Simulation summary

Calculations on a (11-20) slab of rhombohedral Mg2Pb2SnS5 (space group R3m) (3.9 Å slab) with PET-OMat-S (machine-learned potential) yield a surface energy γ of 0.2 J m⁻².
Calculations on SbSBr (space group Pnma) with HSE06+D3(BJ) yield a calculated max. energy gap near E_F of 2.402 eV and a calculated occupied-unoccupied gap of 2.402 eV. In experiments on SbSBr (Pnma), the band gap is 2.22 eV.
With HSE06, we obtain for monoclinic Ca4Ag2BiSbS8 (space group C2/m) a ΔH_f of -1.2 eV per atom.
With HSE06, we obtain for a Se-on-P substitution in orthorhombic B5N3PAs (space group Imm2) (1/5 substitution) a calculated occupied-unoccupied gap of 0.000 eV.
Calculations on rhombohedral SnS2 (space group R-3m) with rVV10 yield a direction-averaged hole mass m_h (harmonic mean) of 0.710 m0.
With r2SCAN, we obtain for a neutral Se-on-Te antisite (site 1 of 4) in a sheet of BiSbTe2Se (20-atom cell) (remark: doubtful) an IP of 5.7 eV.
With optB88-vdW, we obtain for rhombohedral Mo4Cr9 (space group R-3m) a density of states within about 0.4 eV of the Fermi energy of 1.231 states/eV per atom.
Calculations on a neutral I vacancy defect (site 3 of 3) in rhombohedral Na4LiI5 (space group R-3m) (relative to the pure elements, supercell of 30 atoms) with MACE-MPA-0 (machine-learned potential) yield a formation enthalpy of 2.5 eV.
With PET-OMAD-S (machine-learned potential), we obtain for tetragonal MgPd2Zn (space group P4/mmm) an atomic volume of 15 Å³/atom.
Calculations on a neutral Te vacancy (4-fold site) in RuFeTe4 (space group P2/m) (24-atom cell, from the pure elements) with HSE06 (remark: doubtful: it includes the strain energy of another functional's geometry) yield a formation enthalpy of 3.5 eV.
Calculations on a K-on-Ba substitution (site 1 of 2) in six-layer hexagonal BaRuO3 (1/6 substitution) with optPBE-vdW yield a substitution energy E_sub of 2.9 eV.
With HSE12s, we obtain for a (001) slab of monoclinic Pt3Sn4 (space group C2/m) (5.4 Å slab) a calculated bandgap energy of 0.0 eV.
Calculations on monoclinic BeZnTe2 (space group Cm) with WC yield a calculated bandgap energy of 1.9 eV.
With PET-OMAD-S (machine-learned potential), we obtain for a neutral H interstitial in Ag6TeO8 (space group R-3) (30-atom cell, from the pure elements) a formation enthalpy of -0.5 eV.
With MACE-MPA-0 (machine-learned potential), we obtain for monoclinic W5Mo7 (space group C2/m) (remark: without LO-TO splitting) a top zone-centre optical mode of 251 1/cm.
Calculations on a neutral N vacancy defect (next to 3 Al and 1 Ga) in triclinic GaAl2N2As (space group P1) (relative to the pure elements, supercell of 24 atoms) with optB88-vdW (remark: doubtful: it includes the strain energy of another functional's geometry) yield a formation enthalpy of 4.4 eV.
With HISS, we obtain for a (110) slab of monoclinic SrSbS2I (space group P21/m) (4.2 Å slab) an electron affinity χ of 3.4 eV.
Calculations on monoclinic Be2Zn2Te3S (space group Cm) with HSE06 (remark: doubtful: it includes the strain energy of another functional's geometry) yield a ΔH_f of -0.5 eV per atom.
Calculations on cubic V4Co3Ru (space group Im-3m) with PBEsol yield a magnetic moment per atom of 0.8 μB/atom.
With r2SCAN+D3(BJ)-ATM, we obtain for CsRhSe2 (space group P-3m1) a ΔH_f of -0.8 eV per atom.
With r2SCAN+SOC, we obtain for a Sb-on-Sn substitution (site 2 of 2) in trigonal TaSn4Se10 (space group P-3m1) (1/12 substitution) a density of states within about 0.4 eV of the Fermi energy of 0.216 states/eV per atom.
With HSE06, we obtain for a (100) slab of orthorhombic Pb2SeTe (space group Pmn21) (4.5 Å slab) an electron affinity χ of 3.3 eV.
Calculations on Ca2Ag2Te2ICl (space group C2/m) with rev-vdW-DF2 yield a ΔH_f of -1.3 eV per atom.
With PBEsol, we obtain for a neutral Al vacancy in VCr2AlB4 (space group Pmmm) (32-atom cell, from the pure elements) a formation enthalpy of 3.4 eV.